## monoclinic cobalt phosphide CoP$_2$ (P2$_1$/c, no. 14)
DFT-LDA results
calculated least direct gap: 0.53 eV
observed: band gap = 0.34 eV (powder, temperature dependence of resistivity)

## Cu$_2$MnAl Heusler alloy
HSEsol results
energy of formation: -0.22 eV per atom

## MgCu2-type CePt$_2$
rev-vdW-DF2 results
lattice constant a: 7.722 Å
observed: a = 7.73 Å (MgCu2 type (C15), X-ray diffraction)

## monoclinic barium vanadium oxide Ba$_3$V$_4$O$_{13}$ (C2/c, no. 15)
r2SCAN+D3 results
remark: of the electrons alone, at long wavelengths
refractive index: 1.83
birefringence: 0.0558

## cubic barium ytterbium tantalum oxide Ba$_2$YbTaO$_6$ (Fm-3m, no. 225)
r2SCAN meta-GGA results
lattice constant a: 8.399 Å
observed: a = 8.39 Å (diffraction)

## antifluorite Li$_2$Se, geometry: r2SCAN
AFQMC results
cohesive energy: 3.43 eV per atom
observed: cohesive energy = 3.34 eV per atom (heats of formation)

## triclinic FeGe(OH)$_6$ (P1, no. 1)
r2SCAN meta-GGA results
remark: in the model cell's axes, which needn't be the real crystal's
elastic constant C11: 162 GPa
elastic constant C12: 39.2 GPa
elastic constant C13: 43.5 GPa
elastic constant C33: 178 GPa
elastic constant C44: 39.0 GPa
elastic constant C66: 41.5 GPa

## vulcanite CuTe (Pmmn, no. 59)
HSEsol results
volume: 22.2 Å³ per atom
observed: volume = 22.45 Å³/atom (diffraction)

## hexagonal Ti$_2$Ga intermetallic (P6$_3$/mmc, no. 194)
r2SCAN+D4 results
lattice constant a: 4.508 Å
lattice constant c: 5.450 Å
observed: a = 4.514 Å (B8_2 (Ni2In type))

## pyrite-type NiS$_2$ (Pa-3, no. 205)
vdW-DF3-opt2 results
energy of formation: -0.37 eV per atom
observed: formation enthalpy = -140 kJ/mol (298 K)

## A15 Cr$_3$Ir
r2SCAN+D3 results
remark: in its own antiferromagnetic order
net moment: 0.00 μB per atom

## SrMn2As2 (P-3m1)
B3LYP results
calculated band gap: 1.55 eV